Computed values

Within MACE-MPA-0 (machine-learned potential), Ta2P2SO in P-1 (remark: without LO-TO splitting) is found to have a top optical phonon of 513 cm-1.
Within DFT (PBEsol), WCu6Al5 in Cmmm (remark: without LO-TO splitting) is found to have a top optical phonon of 401 cm-1.
VFe2 in Fd-3m was studied in MACE-MPA-0 (machine-learned potential) (remark: without LO-TO splitting), where its top optical phonon equals 329 cm-1.
Within PET-OMat-S (machine-learned potential), Cu2ZnSiS2Se2 in P1 (remark: without LO-TO splitting) is found to have a top optical phonon of 451 cm-1.
La2Co4GeSb3 in P-4m2 was studied in DFT (PBEsol) (remark: without LO-TO splitting), where its top optical phonon equals 273 cm-1.
CsLaCdS3 in Cmcm was studied in PET-MAD-S 1.6+D3(BJ) (machine-learned potential) (remark: without LO-TO splitting), where its top optical phonon equals 284 cm-1.
Within MACE-MPA-0 (machine-learned potential), MnFe2PdCo2 in P4mm (remark: without LO-TO splitting) is found to have a top optical phonon of 246 cm-1.
Within PET-OMat-S (machine-learned potential), SrPdNiBiSb in P4/nmm (remark: without LO-TO splitting) is found to have a top optical phonon of 211 cm-1.
Within MACE-MPA-0+D3(BJ) (machine-learned potential), trigonal Se in P3121 (uniaxial strain ε = +1.5% along [11-20]) (remark: without LO-TO splitting) is found to have a top optical phonon of 207 cm-1. In the lab, unstrained Se (trigonal, P3121) shows a highest zone-centre phonon of 233 cm⁻¹ (vibrational spectroscopy).
TiTaNiGa5 in P4/mmm was studied in SevenNet-0 (machine-learned potential) (remark: without LO-TO splitting), where its top optical phonon equals 225 cm-1.
SrNiCu4 in P-6m2 was studied in PET-OMat-S (machine-learned potential) (remark: without LO-TO splitting), where its top optical phonon equals 249 cm-1.
La3LuIn4 in P4/mmm was studied in PET-OMat-S (machine-learned potential) (remark: without LO-TO splitting), where its top optical phonon equals 116 cm-1.
RbUO3 in Pm-3m was studied in SevenNet-l3i5 (machine-learned potential) (remark: without LO-TO splitting), where its top optical phonon equals 356 cm-1.
Within DFT (PBEsol), Ni5PbGe in P4/mmm (remark: without LO-TO splitting) is found to have a top optical phonon of 302 cm-1.
Within DFT-LDA, CsMg4SbBi2 in P4/mmm (remark: without LO-TO splitting) is found to have a top optical phonon of 271 cm-1.
Within PET-MAD-S 1.6 (machine-learned potential), Mg2Zn5S4Se3 in R3m (remark: without LO-TO splitting) is found to have a top optical phonon of 379 cm-1.
NiAu8 in I4/mmm was studied in EAM (force field) (remark: without LO-TO splitting), where its top optical phonon equals 142 cm-1.
Tm2PdPtAs2 in P-4m2 was studied in PET-OMat-S (machine-learned potential) (remark: without LO-TO splitting), where its top optical phonon equals 173 cm-1.
Within DFT (PBEsol), PtNi7B4 in Cmm2 (remark: without LO-TO splitting) is found to have a top optical phonon of 557 cm-1.
MgZr4N5 in Immm was studied in DFT (PBEsol) (remark: without LO-TO splitting), where its top optical phonon equals 543 cm-1.
Pt5Ag in Cmmm was studied in EAM (force field) (remark: without LO-TO splitting), where its top optical phonon equals 183 cm-1.
MoAlGe in I4mm was studied in HSE06 hybrid DFT (remark: without LO-TO splitting), where its top optical phonon equals 335 cm-1.
TiZr2S5Se in Cm was studied in PET-OMat-S+D3(BJ) (machine-learned potential) (remark: without LO-TO splitting), where its top optical phonon equals 344 cm-1.
Within PET-OMat-S (machine-learned potential), Ca2Pd2Al in Fdd2 (remark: without LO-TO splitting) is found to have a top optical phonon of 332 cm-1.
Mn3Ni2Cu in P3m1 was studied in PET-OMat-S (machine-learned potential) (remark: without LO-TO splitting), where its top optical phonon equals 334 cm-1.
Within PET-OMat-S (machine-learned potential), K2LiScBr6 in I4/m (remark: without LO-TO splitting) is found to have a top optical phonon of 245 cm-1.
Ti2Rh2MgZn in C2/m was studied in MACE-MPA-0 (machine-learned potential) (remark: without LO-TO splitting), where its top optical phonon equals 348 cm-1.
Within MACE-MPA-0 (machine-learned potential), Au3AlSbBi in P21/m (remark: without LO-TO splitting) is found to have a top optical phonon of 240 cm-1.
Within PET-OMat-S (machine-learned potential), Ag2Li2TiS4 in I-42m (remark: without LO-TO splitting) is found to have a top optical phonon of 464 cm-1.
AgLi2IrH6 in P-3m1 was studied in DFT (PBEsol) (remark: without LO-TO splitting), where its top optical phonon equals 2030 cm-1.
Within DFT (PBEsol), HfMoCo2Si4 in Pmmm (remark: without LO-TO splitting) is found to have a top optical phonon of 409 cm-1.
MgNiN in P4/mmm was studied in MACE-MPA-0 (machine-learned potential) (remark: without LO-TO splitting), where its top optical phonon equals 814 cm-1.